Calculated properties

Ca7 F20 Mn3 [P21/c] | r²SCAN+U | ΔEf: -3.85 eV per atom
Ag4 Sc1 [I4/m] | r2SCAN | ΔEf: -0.19 eV per atom
AlO(OH) [Pmn21] | PBE | compression modulus: 151 GPa [measured: bulk modulus 152 GPa (powder, static compression)]
Cd1 Ga2 S4 [P-42c] | r2SCAN | density: 3.93 g/cm³ | energy of cohesion: 3.47 eV per atom [measured: Cd1 Ga2 S4 (defect chalcopyrite, I-4): density 4.03 g/cm³]
Al2 Be1 S4 [Pnma] | r²SCANh | calculated minimum direct energy gap: 3.76 eV | density: 2.75 g/cm³
Bi2 O2 Se1 [P-3m1] | HSE06 | calculated bandgap: 2.01 eV
Na3 Nb1 Se4 [I-43m] | PBE | ΔEf: -0.97 eV per atom
matlockite-type SrBrF [P4/nmm] | r2SCAN | total magnetic moment per atom: 0.00 μB/atom
Ba1 Cu2 O4 [I41/a] | r2SCAN | density: 5.87 g/cm³ | energy above the convex hull of competing phases: 42 meV/atom | energy of cohesion: 4.43 eV per atom
O5 Sb2 [C2/c] | PBE | density: 6.34 g/cm³ | energy above the convex hull of competing phases: -62 meV/atom | energy of cohesion: 4.19 eV per atom [measured: density 6.7 g/cm³, cohesive energy 4.2 eV per atom]
Co3 La2 Mn1 Si4 [C222] | r2SCAN | ΔEf: -0.63 eV per atom
Cs4 Cu3 F10 [C2] | r2SCAN | calculated minimum direct energy gap: 1.25 eV
Ba1 H4 N2 [C2/m], gap: G0W0, wavelength: 589, thickness: 500 | an independent-particle absorption spectrum (r²SCAN, shifted to G0W0's gap) | νd: 41.0
Sr2CoTeO6 [P21/c] | r²SCAN+U | ΔEf: -2.24 eV per atom
K1 Mn1 O4 V1 [R-3] | r²SCAN+U | largest local moment: 4.16 μB | Js: 0.00 T | energy of the lowest non-ferromagnetic order relative to the ferromagnetic state: -60 meV per magnetic atom
Fe1 H3 O4 Tl1 [P1] | r²SCAN+U+rVV10 | ΔEf: -1.11 eV per atom
O5 W2 [C2/c] | r²SCAN+U | calculated bandgap: 0.85 eV
Mn1 Ni2 O6 Re1 [R3] | r2SCAN | V/N: 10.0 Å³ per atom
half-Heusler LiMgBi [F-43m] | HSE06's gap, shifted by Allen-Heine-Cardona theory (PBEsol) and a learned potential's expansion (of a structure that only it relaxed) | calculated energy gap (T = 300 K): 0.97 eV [measured: band gap 0.4 eV (antifluorite type)]
Hf2 N1 S2 [P-3m1] | r²SCAN+rVV10 | V/N: 17.3 Å³ per atom
Ag1 C4 Rb3 [R-3m] | DD-RSH-CAM with spin-orbit coupling | calculated Eg^dir − Eg (DD-RSH-CAM): 0.07 eV
Be3B2O6 [C2] | HSE06 | calculated bandgap: 8.09 eV
Cs2 I6 In1 Na1 [Fm-3m] | HSE06 | calculated bandgap: 1.57 eV
Eu2 S4 Si1 [P21/m] | r2SCAN | V/N: 23.7 Å³ per atom [measured: volume 23.93 Å³/atom (100 K, diffraction)]
Fe2 Ni1 O4 [P-1] | r²SCAN+U | largest local moment: 3.94 μB | Js: 0.00 T | energy of the lowest non-ferromagnetic order relative to the ferromagnetic state: -168 meV per magnetic atom [measured: Fe2 Ni1 O4 (inverse spinel, Fd-3m): ordered moment 4.73 μB (for Fe, octahedral B site, neutron diffraction); Fe2 Ni1 O4 (trevorite, Fd-3m): saturation magnetisation 0.339 T]
Br1 Cu1 Hg1 S1 [Pmma] | r²SCAN+D4 | total magnetic moment per atom: 0.00 μB/atom
Ni1 O5 Rb3 Te1 [P-1] | r2SCAN | V/N: 21.9 Å³ per atom
La1 Ni4 Zn1 [P-6m2] | r2SCAN | compression modulus: 136 GPa
Bi2 Cs2 Mg1 Sr1 [Pmc21] | r²SCAN+rVV10 | compression modulus: 21 GPa
Ba1 Hg3 Se4 [I222] | r²SCAN+rVV10 | density: 7.47 g/cm³ | energy above the convex hull of competing phases: 11 meV/atom | energy of cohesion: 2.71 eV per atom
NaPt3B [P6/mmm] | PBEsol with the coupling to phonons | Sommerfeld constant γ: 4.17 mJ/(mol K²)
Co2 Ge4 Lu1 Y1 [Pmma] | r2SCAN | V/N: 17.2 Å³ per atom